Simulation summary

With HSE06, we obtain for Hg₄ZnSeTe₄ (space group Cm) (on the lattice of Cd4ZnSeTe4) a calculated E_gap of 0.30 eV. With HSE06, we obtain for Tl₂NaLaF₆ (space group I4/m) a calculated E_gap of 5.14 eV. With HSE06, we obtain for Ni₂Ru₇ (space group Immm) a calculated E_gap of 0.00 eV. With HSE06, we obtain for Cs₂GeClBr₃ (space group Immm) (-3% biaxial strain in the (001) plane) a calculated E_gap of 1.66 eV. With HSE06, we obtain for CuAg₃Cd₂Ge₂S₂Te₆ (space group P1) (at 2 GPa) a calculated E_gap of 0.83 eV. With GW (G₀W₀@HSE06), we obtain for Sc2Y2GaN5 (space group R-3m) (on the lattice of Sc2In2GaN5) a calculated E_gap of 0.99 eV. With r²SCAN, we obtain for V₅C₄N (space group R-3m) (on the lattice of Nb5C4N) (remark: doubtful) a calculated E_gap of 0.00 eV. Calculations on CdI2-type silicon(IV) sulfide (space group P-3m1) with HSE06+D3 yield a calculated E_gap of 2.26 eV. Calculations on SrNb₂S₆ (space group P-31m) with HSE06 yield a calculated E_gap of 1.80 eV. With rVV10+SOC, we obtain for PuNTe (space group P4/nmm) a calculated E_gap of 0.00 eV. As measured, Ga2AlN3 (alloy, P63mc) has a band gap of 4.09 eV (film, photoluminescence peak). Calculations on Ga₂AlN₃ (space group Cm) (Cm order with 44% unlike pairs) with HSE06@PBE yield a calculated E_gap of 3.88 eV. Calculations on MoCu₃RuNi₃ (space group Cm) with HSE06 yield a calculated E_gap of 0.00 eV. Calculations on CrBiS₂ (space group C2/m) with HSE12s yield a calculated E_gap of 0.00 eV. Calculations on FeAuPdMn (space group I-4m2) with LDA yield a calculated E_gap of 0.00 eV. With HSE06, we obtain for MgPbSn₂Se₄ (space group P2/m) (+1.8% shear strain between [100] and [010]) a calculated E_gap of 0.16 eV. In experiments on unstrained Mn2AlB2 (Cmmm), the band gap is 0 eV (metallic, no gap). With HISS, we obtain for manganese aluminium boride MAB phase (space group Cmmm) (-2.4% biaxial strain in the (100) plane) a calculated E_gap of 0.00 eV. Experimentally, AgInTe2 (I-42d) at ambient pressure has a band gap of 0.93 eV. With r²SCAN, we obtain for AgInTe₂ (silver indium ditelluride) (space group I-42d) (at 1 GPa) a calculated E_gap of 0.58 eV. With GGA-PBEsol, we obtain for K₂MnS₂ (space group Ibam) (-0.75% uniaxial strain along [100]) a calculated E_gap of 0.73 eV. With r²SCAN, we obtain for Ca₂FeIr₄Ge₃ (space group P-4m2) a calculated E_gap of 0.00 eV. Calculations on MgMnSe2 (space group P4/mmm) (at 10 GPa) with r²SCAN (remark: not the ground state) yield a calculated E_gap of 0.00 eV. Calculations on C₁₀H₄Br₂N₄S₄ (space group P2₁/c) (at 2 GPa) with HISS yield a calculated E_gap of 1.99 eV. Calculations on Cu₂HgSnTe₄ (space group I-42m) (+1.5% biaxial strain in the (100) plane) with r²SCAN yield a calculated E_gap of 0.00 eV. When unstrained LaGa2 (P6/mmm) is measured, the band gap is 0 eV (a metal, no gap). Calculations on LaGa2 (space group P6/mmm) (-1% uniaxial strain along [1-100]) with HSE06 yield a calculated E_gap of 0.00 eV. With HSE06, we obtain for Cs₂RbTaS₂Se₂ (space group Cmm2) a calculated E_gap of 3.41 eV. With SCAN, we obtain for SnZrBr₆ (space group C2/m) a calculated E_gap of 2.14 eV. With HISS, we obtain for MnFe₂Cd (space group P4/mmm) a calculated E_gap of 0.00 eV. With GW (G₀W₀@PBEsol), we obtain for Ga₂AlPAs₂ (space group Imm2) a calculated E_gap of 1.92 eV. With LDA, we obtain for Ti₄ZrSe₁₀ (space group P-3m1) (+0.75% shear strain between [1-100] and [11-20]) a calculated E_gap of 0.00 eV. Calculations on Pb₂RuTaO₆ (space group P4/mmm) (+2% biaxial strain in the (110) plane) with GGA-PBEsol yield a calculated E_gap of 0.00 eV. With LC-ωPBE, we obtain for NaInHfF₆ (space group P312) (remark: doubtful: the run may have ended in a false, metastable or unconverged electronic or spin state) a calculated E_gap of 11.23 eV. When unstrained BaSi2 (orthorhombic, BaSi2 type, Pnma) is measured, the band gap is 1.3 eV (300 K, indirect; one of two listed values). With r2SCANh, we obtain for orthorhombic barium silicide (+3.6% biaxial strain in the (100) plane, other dimensions held) a calculated E_gap of 1.55 eV. Calculations on C₇H₈N₄S (space group P2₁) (at 2 GPa) with DD-RSH-CAM yield a calculated E_gap of 4.63 eV.